Simulation summary

| crystal | space group | system | observed | functional | remark | result |
|---|---|---|---|---|---|---|
| tetragonal Cu2CeSi2 | I4/mmm | - | - | DFT (PBEsol) | - | second-order elastic constant C33 210 GPa; second-order elastic constant C44 96.5 GPa; second-order elastic constant C66 73.6 GPa |
| Fe2TiO4 | Imma | - | Fe2TiO4 (ulvöspinel, Fd-3m): saturation moment per atom 0.029 μB (in a saturating field, approximate; weak net moment of a nominal antiferromagnet) | HSE06+D3 | D3 may have made this false | net spin moment 0.0 μ_B/atom |
| hexagonal Fe12PbO19 | P63/mmc | - | saturation moment per atom 0.613 μB (magnetoplumbite, low temperature) | DFT (PBEsol) | - | net spin moment 0.6 μ_B/atom |
| cubic Laves phase Fe2Gd | - | - | - | r2SCAN+D4 | - | Gd spin moment 7.61 Bohr magnetons; Fe spin moment 2.63 Bohr magnetons |
| PbHfO3 | Pbam | - | - | RPBE | - | heat of formation -2.4 eV/atom |
| orthorhombic Sn2SrSe4 | Fdd2 | - | - | r2SCAN meta-GGA | it relaxed far from the starting structure | heat of formation -1.0 eV/atom |
| orthorhombic Rh2S3 | Pbcn | - | volume 15.54 Å³/atom (diffraction) | PBE0 | - | volume 15 Å^3/atom |
| defect chalcopyrite Ga2ZnSe4 | I-4 | - | - | HSE06+D3 | - | volume 23 Å^3/atom |
| MnSiO3 clinopyroxene | - | - | - | r2SCAN+rVV10 | - | binding energy per atom relative to free atoms 6.00 eV/atom |
| cubic Laves phase Al2Gd | - | - | bulk modulus 78 GPa | revPBE | - | compression modulus 72 GPa |
| scheelite-type BaWO4 | I41/a | - | bulk modulus 52 GPa (scheelite, 300 K, powder x-ray diffraction under pressure) | vdW-DF3-opt2, under hydrostatic pressure | - | compression modulus 63 GPa |
| rock-salt SrS | Fm-3m | - | formation enthalpy -452.3 kJ/mol (298 K) | r2SCAN-L | - | heat of formation -2.4 eV/atom |
| skutterudite Fe4CeP12 | - | - | - | vdW-DF2 | - | Ce spin moment 0.00 Bohr magnetons |
| YAB (YAl3(BO3)4) | R32 | - | volume 9.03 Å³/atom (diffraction) | revTPSS | - | volume 9 Å^3/atom |
| 2H-MoSe2 | P63/mmc | - | bulk modulus 45.7 GPa (2H, high-pressure X-ray diffraction) | PBEsol, Reuss's bound, as under hydrostatic pressure | - | compression modulus 25 GPa |
| beta-K2SO4 | - | - | - | DFT-LDA | - | compression modulus 42 GPa |
| γ-Ni31Si12 | - | - | - | r2SCAN meta-GGA | - | compression modulus 223 GPa |
| rock-salt MgS | - | using the r²SCAN-relaxed structure | refractive index 2.268 (at 589 nm, 298 K) | HSE06 hybrid DFT | on the structure from r²SCAN, of the electrons alone, at long wavelengths | refr. index 2.23; birefringence δ 0.000 |
| beta-brass (ZnCu) | - | - | formation enthalpy -23.45 kJ/mol (β′, 298 K) | optB88-vdW | - | heat of formation -0.1 eV/atom |
| orthorhombic SnCu2Tl2S4 | Ibam | using the r²SCAN-relaxed structure | - | HISS | - | computed min. direct gap 1.83 eV |
| hexagonal La2O3 | P-3m1 | - | a = 3.93, c = 6.12 Å (powder X-ray diffraction) | vdW-DF2 | - | a-axis lattice constant 4.003 angstrom; unit-cell edge length c 6.357 angstrom |
| pyrope (Al2Mg3Si3O12) | - | - | bulk modulus 175 GPa (garnet, adiabatic) | optB86b-vdW | - | compression modulus 165 GPa |
| C15 Fe2Y | Fd-3m | - | - | r2SCAN+D4 | - | volume 16 Å^3/atom |
| Eu2O2(SO4) | C2/c | - | Debye temperature 360 K (powder, calorimetric, common value for Y, La and Eu compounds, +/-50 K, heat-pulse calorimetry) | B3LYP | - | Debye temperature 383 K |
| baddeleyite-type HfO2 | - | - | a = 5.116, b = 5.172, c = 5.295 Å (on the paper's own axes) | optB88-vdW | - | a-axis lattice constant 5.132 angstrom; b lattice parameter 5.207 angstrom; unit-cell edge length c 5.312 angstrom; unit-cell angle β 99.43 ° |
| cubic BAs | F-43m | - | zone-centre LO phonon 714 cm⁻¹ (zinc blende, Raman scattering) | r2SCAN meta-GGA | - | highest zone-centre mode frequency (LO/TO splitting included) 699 cm⁻¹; long-wavelength LO phonon frequency ωLO 699 cm⁻¹ |
| monoclinic Hg3Se2Br2 | C2/m | - | a = 17.529, b = 9.408, c = 9.775 Å (on the paper's own axes) | PBE0 | - | a-axis lattice constant 18.089 angstrom; b lattice parameter 9.794 angstrom; unit-cell edge length c 9.967 angstrom; unit-cell angle β 90.80 ° |
| wurtzite MgTe | P63mc | - | band gap 3.49 eV (β, wurtzite, direct) | B3LYP | - | computed min. direct gap 3.58 eV |
| orthorhombic YFeO3 | Pnma | - | a = 5.591, b = 7.604, c = 5.282 Å (powder XRD, on the paper's own axes) | r2SCAN+D4 | - | a-axis lattice constant 5.591 angstrom; b lattice parameter 7.583 angstrom; unit-cell edge length c 5.258 angstrom |
| orthorhombic CoB | Pnma | - | - | vdW-DF2 | - | heat of formation -0.2 eV/atom |
| rhombohedral YbNaS2 | R-3m | - | a = 3.904 Å (tabulated as the in-plane octahedron edge) | r2SCAN meta-GGA | - | a-axis lattice constant 3.946 angstrom; unit-cell edge length c 19.457 angstrom |
| TiAl3-type Pt3V | - | - | a = 3.846, c = 7.796 Å | PBE+D3 | - | a-axis lattice constant 3.848 angstrom; unit-cell edge length c 7.830 angstrom |